At the SevenNet-0 (machine-learned potential) level, CsMgAgTe2 in Cmme, No. 67 shows a volume of 38.4 A^3/atom.
When unstrained LaAlO3 (R-3c) is measured, the volume is 10.85 Å³/atom (diffraction). At the PBEsol level, rhombohedral LAO (+1% uniaxial deformation along [11-20]) shows a volume of 10.8 A^3/atom.
According to LDA, BaMgAl3 in F222, No. 22 has a calculated E_g of 0.00 eV.
At the PBEsol level, CaCdO2 in Pnma shows a formation energy per atom of -1.99 eV per atom.
At the LDA level, Ni3AuSn2 in P6/mmm, No. 191 (in the Ni3InSn2 lattice) shows a density of states within about 0.2 eV of the Fermi energy of 0.603 states/eV per atom and a maximum site-projected spin moment of 0.000 μ_B.
At the HSE06 level, Cu2ZrTe3 in C2/m (at 2 GPa) (remark: doubtful) shows a calculated E_g (direct) of 0.638 eV.
According to r2SCAN, ZrGaAl2 in I4/mmm, No. 139 has a density of states within about 0.2 eV of the Fermi energy of 0.287 states/eV per atom and a mean magnitude of the group velocity on the Fermi surface of 7.270 10⁵ m/s.
At the HSE06 level, AgAlSe2 in P3m1 (+1.5% uniaxial strain along [1-100], other dimensions held) shows a lowest zone-center optical phonon frequency (negative if imaginary) of 33.99 cm-1.
At the HSE06 level, Sc3CdGa2 in P4/mmm, No. 123 (remark: without LO-TO splitting) shows a top zone-centre optical mode of 233 cm-1.
According to r2SCAN, Ag4Zn2InGa in Cmmm, No. 65 (-0.75% uniaxial deformation along [001]) (remark: without LO-TO splitting) has a top zone-centre optical mode of 171 cm-1.
According to PBEsol, Ga3P2As in I-4m2, No. 119 (-3% (001) biaxial strain, out-of-plane dimension fixed) has a calculated E_g (direct) of 1.440 eV.
According to HSE06+D3(BJ), CF5NS2 in P-1 (at 3 GPa) has a calculated E_g (direct) of 4.554 eV.